Task: estimate the PBEsol result for Pd3Co3FeMn (space group #166).
Answer: density of states within about 0.2 eV of the Fermi energy 0.962 states/eV per atom, near-EF spin polarization -55.18 % and maximum spin magnetic moment on a single atom 3.319 Bohr magnetons

Task: estimate the LDA (VWN) result for Cu3Ni2 (space group #12) (+1.5% (100) biaxial strain, out-of-plane dimension fixed).
Answer: calculated energy band gap 0.0 eV

Task: estimate the PBEsol result for AlBN2 (space group #156).
Answer: cell volume per atom 8 Å³ per atom

Task: estimate the PBEsol result for wurtzite InAs (+1% biaxial strain parallel to (11-20)).
Answer: cell volume per atom 29 Å³ per atom
In experiments on unstrained InAs (F-43m), the volume is 27.79 Å³/atom (diffraction).

Q: What does PBE give for Ta2LiAgO6 (space group #65) (at the lattice parameters of NaLiTa2O6)?
A: The me* is 0.42 m_e.

Q: What does PBE give for Sn2SbS2I3 (space group #36)?
A: The calculated energy band gap is 0.7 eV.
In the lab, Sn2SbS2I3 (orthorhombic, Cmcm) shows a band gap of 1.65 eV.

Q: What does LDA give for trigonal Se (space group #152) (remark: doubtful: it includes the strain energy of another functional's geometry)?
A: The energy relative to the C2/m phase is -44.23 meV atom⁻¹.

Task: estimate the PBE result for In2BAsBi2 (space group #156) (2 GPa).
Answer: density of states within about 0.2 eV of the Fermi energy 0.183 states/eV per atom